{"formula": "La4Li4SiGe3", "sg": "C2", "xc": "PET-MAD-S 1.6 (machine-learned potential)", "average volume per atom [Å3/atom]": 23.3}
{"formula": "PtMo2Se2Te4", "sg": "P-6m2", "xc": "rev-vdW-DF2", "average volume per atom [Å3/atom]": 24.9}
{"formula": "ReB3", "sg": "R-3m", "xc": "rSCAN", "average volume per atom [Å3/atom]": 9.1}
{"formula": "rock-salt InAs", "sg": "Fm-3m", "measured": "InAs (F-43m): volume 27.79 Å³/atom (diffraction)", "xc": "PBEsol", "average volume per atom [Å3/atom]": 22.5}
{"formula": "LaNi4Ag", "sg": "F-43m", "xc": "PBEsol+SOC", "density of states within about 0.2 eV of the Fermi energy [states/eV per atom]": 1.100}
{"formula": "Al3LuSc2O9", "sg": "P3m1", "xc": "HSE06", "formation energy [eV/atom]": -3.14}
{"formula": "InGaSSe", "sg": "R3m", "case": "(0001) plane strained biaxially by +0.8%", "xc": "HSE06+D3", "theoretical lowest direct bandgap [eV]": 1.418, "energy relative to the unstrained structure [meV per atom]": 0.949, "average in-plane normal stress (+ tensile, − compressive) [GPa]": 0.818}
{"formula": "SnPt2S2Se4", "sg": "P3m1", "xc": "rev-vdW-DF2", "density of states within about 0.2 eV of the Fermi energy [states/eV per atom]": 0.139}
{"formula": "Ba2NiP2", "sg": "I4/mmm", "xc": "SCAN+rVV10", "spin polarisation in the vicinity of the Fermi level [%]": -71.22, "maximum local spin moment [μB]": 1.033}
{"formula": "CsRbAgBi", "sg": "Ama2", "xc": "WC", "remark": "doubtful: it includes the strain energy of another functional's geometry", "ΔE (vs. P21/m phase) [meV per atom]": 5.24}
{"formula": "PbZrO3", "sg": "P4mm", "xc": "r2SCAN", "CBM effective mass [m₀]": 0.34}
{"formula": "Sr3Cu2Fe2O5S2", "sg": "I4/mmm", "case": "-1% biaxial strain in the (001) plane", "xc": "PBEsol", "magnetization M [μB/atom]": 0.51}
{"formula": "Al4BP5", "sg": "R3m", "xc": "optB88-vdW", "CBM effective mass [m₀]": 0.22}
{"formula": "TaNb6", "sg": "I4/mmm", "xc": "HSE06", "formation energy [eV/atom]": 0.00}
{"formula": "NbWPt6", "sg": "P4/mmm", "xc": "r2SCAN", "density of states within about 0.2 eV of the Fermi energy [states/eV per atom]": 1.442}
{"formula": "AgAlS2", "sg": "P3m1", "case": "-1% uniaxial strain parallel to [11-20]", "measured": "unstrained AgAlS2 (I-42d): band gap 3.13 eV (single crystal, room-temperature gap)", "xc": "r2SCAN", "theoretical band gap [eV]": 2.29}